crystal & space group & case & method & remark & result & experiment \\
\hline
CsK2Au3 & P4/mmm & on the lattice of CsRb2Au3 & rSCAN & - & calculated smallest direct gap 1.624 eV & - \\
elpasolite InNaCs$_2$Cl$_6$ & - & - & DFT-r2SCAN & - & density 3.482 g/cm³; mean distance to the nearest neighbour 2.791 Å; lattice constant a 10.55 Å; mean distance from the In site to its 6 nearest neighbours 2.528 Å & a = 10.53 Å (cubic double perovskite, 300 K, powder X-ray diffraction refinement) \\
AlNaSi & P6$_3$/mmc & - & DFT-r2SCAN & - & density 1.855 g/cm³; mean distance to the nearest neighbour 2.721 Å; lattice constant a 4.176 Å; lattice constant c 9.253 Å; mean distance from the Na site to its 12 nearest neighbours 3.341 Å & - \\
InGaAs$_2$ & R$\bar{3}$m & - & DFT-PBEsol & - & volume 20.6 Å³/atom & - \\
NbTi$_2$Ge$_2$Si$_4$ & C222 & - & DFT-r2SCAN & - & density 5.579 g/cm³; mean distance to the nearest neighbour 2.567 Å; lattice constant a 4.811 Å; lattice constant b 8.324 Å; lattice constant c 6.634 Å; mean distance from the Nb site to its 10 nearest neighbours 2.725 Å & - \\
Hf$_2$PbSnO$_6$ & R3m & - & DFT-r2SCAN & - & density 8.973 g/cm³; mean distance to the nearest neighbour 2.083 Å; lattice constant a 5.862 Å; lattice constant c 14.53 Å; mean distance from Pb to its 6 nearest neighbours 2.711 Å; mean distance from Sn to its 6 nearest neighbours 2.632 Å & - \\
PbSnSSe & R3m & - & r²SCAN+rVV10 & - & volume 26.5 Å³/atom & - \\
AuCs$_2$Cl & Cmcm & +2.4% biaxial strain in the (001) plane, other dimensions held & DFT-HSE06 & - & calculated smallest direct gap 0.956 eV; energy relative to the unstrained cell 3.887 meV/atom; mean in-plane stress, positive in tension 0.559 GPa & - \\
Al$_2$TiHf & Cmmm & - & PET-OMat-S (machine-learned potential) & - & volume 17.5 Å³/atom & - \\
WV & Fd$\bar{3}$m & - & DFT (LDA) & - & density of states within about 0.2 eV of the Fermi level 0.829 states/eV per atom; mean Fermi velocity 5.506 10⁵ m/s & - \\
rhombohedral Sb & R$\bar{3}$m & - & optB88-vdW & - & density of states within about 0.2 eV of the Fermi level 0.063 states/eV per atom & - \\
In$_2$RaBr$_6$ & R3 & - & PET-MAD-S 1.6+D3(BJ) (machine-learned potential) & without LO-TO splitting & highest zone-center phonon frequency 223 cm-1 & - \\
Br4I3Cl & Imm2 & - & PET-OMAD-S+D3(BJ) (machine-learned potential) & - & formation energy -0.46 eV/atom & - \\
Ga4AlN3As2 & Imm2 & - & vdW-DF3-opt2 & - & density of states within about 0.2 eV of the Fermi level 0.057 states/eV per atom & - \\
LaSc2NO2 & P-3m1 & - & MACE-MPA-0 (machine-learned potential) & - & lowest optical phonon at the zone centre (negative if imaginary) 113.1 cm⁻¹ & - \\
Bi$_2$SrBaO$_2$Se$_3$ & Cm & - & rSCAN & doubtful & mean electron effective mass 0.34 m_e & - \\
Sn$_3$ZrSSe$_7$ & P3m1 & - & rVV10 & - & lowest optical phonon at the zone centre (negative if imaginary) 16.22 cm⁻¹ & - \\
Cu$_2$CaSe$_2$ & P$\bar{3}$m1 & - & OFR2 & - & volume 19.0 Å³/atom & - \\
Ca$_4$P$_2$ClBr & P2/m & - & DFT-r2SCAN & - & lowest optical phonon at the zone centre (negative if imaginary) 75.51 cm⁻¹; mean electronic relative permittivity 4.989; long-wavelength refractive index (mean over directions) 2.234 & - \\
Ti3Ta2NbW3Al3 & Imm2 & - & DFT-r2SCAN & - & volume 16.4 Å³/atom & - \\
AlGa$_2$N$_3$ & Imm2 & +2% biaxial strain in the (001) plane & DFT-r2SCAN & - & lattice constant a 3.217 Å; lattice constant b 9.652 Å; lattice constant c 4.357 Å; density 5.118 g/cm³; mean distance to the nearest neighbour 1.919 Å; shortest distance from Al to its first shell of neighbours 1.895 Å & - \\
GaCdZr$_4$ & I422 & +2% uniaxial strain along [110], other dimensions held & MACE-MPA-0 (machine-learned potential) & - & energy relative to the unstrained cell 3.516 meV/atom; uniaxial stress, positive in tension 2.548 GPa & - \\
SrS & R3m & - & sX-LDA & - & calculated smallest direct gap 3.536 eV & SrS (NaCl type, Fm-3m): smallest direct gap = 4.83 eV (single crystal, 2 K, direct gap at X point) \\
In$_4$PSb$_3$ & R3m & - & DFT-PBEsol & - & formation energy -0.07 eV/atom & - \\